{"formula": "AgCdCuGeSe4", "sg": "No. 82", "xc": "r2SCAN", "net moment [μB per atom]": 0.00}
{"formula": "Bi3O7W", "sg": "No. 5", "xc": "r2SCAN+rVV10", "largest atomic moment [μB]": 0.36, "magnetisation [T]": 0.00, "lead of parallel spins over the best other order [meV per magnetic atom]": -5}
{"formula": "La5Al2", "sg": "Ibam", "case": "(110) surface", "xc": "r2SCAN", "surface energy [J/m²]": 0.85}
{"formula": "SiP2O7 (silicon pyrophosphate)", "sg": "No. 176", "xc": "r2SCAN+rVV10", "volume [Å³ per atom]": 11.4, "measured": "SiP2O7 (P21/c): volume 10.88 Å³/atom (diffraction)"}
{"formula": "Y2VO5", "sg": "C2/c", "xc": "HSE06", "energy of formation [eV per atom]": -3.32}
{"formula": "BiNiO4", "sg": "I41md", "xc": "HSE06 (on a learned potential's structures, which DFT didn't relax again where its forces were small, with any size correction from that potential's own relaxations, and in HSE06's lattice)", "remark": "here with no correction for the supercell's size", "migration barrier for O by vacancies in all three directions, by HSE06 [eV]": 0.56}
{"formula": "TbOBr", "sg": "R-3m", "xc": "rev-vdW-DF2", "energy of formation [eV per atom]": -2.79}
{"formula": "Ga2GeO5", "sg": "No. 63", "case": "temperature: 300, carriers: electrons, doping: 19", "xc": "r2SCAN", "mobility of electrons at 300 K by AMSET along the second-best axis [cm²/(V s)]": 138, "share of polar phonons in the pure crystal's scattering of electrons at 300 K [%]": 96, "rate at which polar phonons scatter electrons in the pure crystal at 300 K [per ps]": 42.3, "mobility with 10¹⁹ electrons per cm³ at 300 K by AMSET [cm²/(V s)]": 129, "conductivity with 10¹⁹ electrons per cm³ at 300 K by AMSET [S/cm]": 207, "peak power factor with electrons at 300 K by AMSET along the best axis [μW/(cm K²)]": 3.0}
{"formula": "MgHg2Te3", "sg": "Cc", "case": "start: HSE06", "xc": "GW (G0W0 from HSE06)", "calculated band gap [eV]": 1.38}
{"formula": "MgPtZn", "sg": "Cmcm", "case": "(131) surface", "xc": "r2SCAN", "surface energy [J/m²]": 1.17}
{"formula": "Ba8Bi15PO48", "sg": "P312", "xc": "HSE06", "calculated band gap with spin-orbit coupling [eV]": 2.33}
{"formula": "RuIr2Si2", "sg": "P-6m2", "case": "(11-23) surface", "xc": "r2SCAN", "work function [eV]": 4.85}
{"formula": "N5Ti4", "sg": "No. 87", "case": "(130) face", "xc": "r2SCAN", "work function [eV]": 3.71}
{"formula": "LiMg7", "sg": "No. 187", "xc": "r2SCAN", "bulk modulus [GPa]": 36}
{"formula": "Sr3Al2O6", "sg": "R-3", "xc": "HSE06", "calculated least direct gap [eV]": 4.96, "calculated band gap with spin-orbit coupling [eV]": 4.93, "density [g/cm³]": 4.06, "energy above competing phases [meV/atom]": 28, "measured": "Sr3Al2O6 (Pa-3): band gap 6.3 eV"}
{"formula": "Ru2TaTi", "sg": "No. 225", "case": "compare: mixture", "xc": "LDA", "volume in LDA [Å³ per atom]": 14.50, "formation energy in LDA [eV per atom]": -0.525}
{"formula": "Ca3GeN3", "sg": "No. 148", "xc": "r2SCAN", "energy of formation [eV per atom]": -0.99}
{"formula": "IrNi3Si4", "sg": "No. 6", "xc": "r2SCAN", "energy of formation [eV per atom]": -0.55}
{"formula": "NaSbSe2", "sg": "R-3m", "xc": "HSE06", "calculated least direct gap [eV]": 1.38, "calculated band gap with spin-orbit coupling [eV]": 1.07, "measured": "NaSbSe2 (Fm-3m): band gap 1.3 eV (298 K, approximate)"}
{"formula": "BaMg6Si2", "sg": "No. 123", "xc": "r2SCAN", "density [g/cm³]": 2.67, "energy above competing phases [meV/atom]": 34, "cohesive energy [eV/atom]": 2.61, "states at Fermi level [per eV per atom]": 0.29}
{"formula": "CuHg2InS4", "sg": "Pmn21", "case": "(110) surface", "xc": "the study of adsorption in HSE06+D4 (starting from r2SCAN+rVV10's structures)", "adsorption energy of C by HSE06+D4 [eV]": 4.90}
{"formula": "C4SiV6", "sg": "No. 63", "xc": "r2SCAN", "shear modulus [GPa]": 153, "Young's modulus [GPa]": 382}
{"formula": "CuNdO2", "sg": "No. 166", "xc": "HSE06", "remark": "4f levels left out", "calculated least direct gap [eV]": 3.84, "calculated band gap with spin-orbit coupling [eV]": 3.71, "measured": "optical gap 3.14 eV (powder)"}
{"formula": "Sc8OsV7O32", "sg": "I-4", "xc": "r2SCAN", "energy of formation [eV per atom]": -2.96}
{"formula": "Ni5O6", "sg": "No. 12", "case": "neutral O vacancy (VO), O-rich", "xc": "r2SCAN", "defect formation energy [eV]": 2.73}
{"formula": "CsHgSbSe3", "sg": "No. 36", "case": "(131) face", "xc": "r2SCAN+rVV10", "remark": "perhaps lowered by a distortion", "surface energy [J/m²]": 0.29}
{"formula": "wurtz-stannite Cu2MgSe4Si", "case": "compare: mixture", "xc": "LDA", "volume in LDA [Å³ per atom]": 20.91, "formation energy in LDA [eV per atom]": -0.524, "measured": "volume 21.98 Å³/atom (293 K, diffraction)"}
{"formula": "TiCuGa2", "sg": "P4/mmm", "case": "(111) surface", "xc": "r2SCAN", "work function [eV]": 4.35}
{"formula": "AlIr2Nb", "sg": "No. 123", "xc": "r2SCAN", "density [g/cm³]": 14.32, "energy above competing phases [meV/atom]": -19, "cohesive energy [eV/atom]": 6.93, "states at Fermi level [per eV per atom]": 0.42}
{"formula": "TiW7", "sg": "No. 123", "xc": "r2SCAN", "remark": "55% if the elements aren't told apart", "share of the equilibrium shape on its main form of face [%]": 35.5}
{"formula": "O4OsZn", "sg": "No. 65", "xc": "r2SCAN", "bulk modulus [GPa]": 185}
{"formula": "SrLa3ReSi5O18", "sg": "P1", "xc": "r2SCAN", "density [g/cm³]": 4.37, "cohesive energy [eV/atom]": 6.48}